At the r2SCAN+rVV10 level, orthorhombic PbO (#62) ((100) biaxial strain, ε = -2%) shows a calculated smallest direct gap of 2.239 eV. In the lab, unstrained PbO (P4/nmm) shows a smallest direct gap of 2.84 eV (300 K, optical absorption).
According to HSE06, monoclinic SrCaZnTeO<sub>6</sub> (#8) has a calculated smallest direct gap of 3.857 eV, a Voigt–Reuss–Hill shear modulus of 50.46 GPa, a Hill Young's modulus E<sub>H</sub> of 135.0 GPa, a Poisson's ratio (Hill) of 0.338, a polycrystalline longitudinal elastic wave velocity v<sub>l</sub> of 6.039 km/s and a polycrystalline transverse sound velocity of 2.988 km/s.
According to SG4, trigonal CaBiAsO<sub>6</sub> (#149) has a calculated smallest direct gap of 1.971 eV.
At the OFR2 level, tetragonal Cs<sub>2</sub>ZnO<sub>2</sub> (#139) shows a calculated smallest direct gap of 2.254 eV.
At the LDA level, monoclinic Sc<sub>2</sub>InGaN<sub>4</sub> (#10) shows a calculated smallest direct gap of 1.712 eV.
At the evGW0@r2SCAN level, alpha-SnS (#62) (+3% biaxial (100) strain at constant perpendicular cell length) (remark: doubtful: the result may owe much to the strain of another method's geometry) shows a calculated smallest direct gap of 2.056 eV. Measurements on unstrained SnS (orthorhombic, Pnma) find a smallest direct gap of 1.3 eV (approximate).
According to TASK, cubic Mg<sub>3</sub>NSb (#221) (+1.6% biaxial (001) strain at constant perpendicular cell length) has a calculated smallest direct gap of 1.974 eV. As measured, Mg3NSb (Pm-3m) has a smallest direct gap of 1.3 eV (film, 295 K, optical absorption onset).
At the r²SCAN level, rhombohedral Cd<sub>2</sub>HfSnO<sub>6</sub> (#146) ((0001) biaxial strain, ε = +3%) shows a calculated smallest direct gap of 2.303 eV.